Simulation summary

Crystal	Space group	Functional	Result	lab value
cubic GdPt2	Fd-3m	PBE+D3	V/N 18.5 A^3/atom	volume 18.54 Å³/atom (diffraction)
L12-ordered Mn3Ir	-	PBE+D3	formation energy from the elements -0.20 eV per atom	-
Li2B4O7	I41cd	BLYP	single-crystal elastic constant C33 42.8 GPa; single-crystal elastic constant C44 54.2 GPa; single-crystal elastic constant C66 52.2 GPa	C33 56.8 GPa (tetragonal (4mm), single crystal), C44 57.3 GPa (tetragonal), C66 46.7 GPa (tetragonal (4mm), single crystal)
cubic CsPbCl3	Pm-3m	optB88-vdW	formation energy from the elements -1.75 eV per atom	-